First-principles data

According to DFT (PBEsol), fcc Ag has a Drude plasma energy (mean over directions) of 9.211 eV and a resistivity times mean free path, ρλ (mean over directions) of 8.359 10⁻¹⁶ Ω m². Experiment gives it a plasma energy of 9.02 eV (Drude fit to optical data).

According to LAK, cubic Pb (Fm$\bar{3}$m, #225) has a Drude plasma energy (mean over directions) of 8.365 eV and a resistivity times mean free path, ρλ (mean over directions) of 9.313 10⁻¹⁶ Ω m². Experimentally, it has a plasma energy of 7.36 eV (Drude fit by eye to infrared optical constants).

According to DFT (PBEsol), Pd (Fm-3m) has a Drude plasma energy (mean over directions) of 7.463 eV and a resistivity times mean free path, ρλ (mean over directions) of 4.081 10⁻¹⁶ Ω m². In the lab, Pd (Fm-3m) shows a plasma energy of 6.5 eV (crystalline, Drude fit).

According to DFT-LDA, fcc Pt has a Drude plasma energy (mean over directions) of 8.520 eV and a resistivity times mean free path, ρλ (mean over directions) of 3.547 10⁻¹⁶ Ω m². In the lab, it shows a plasma energy of 6.6 eV (300 K, infrared Drude fit).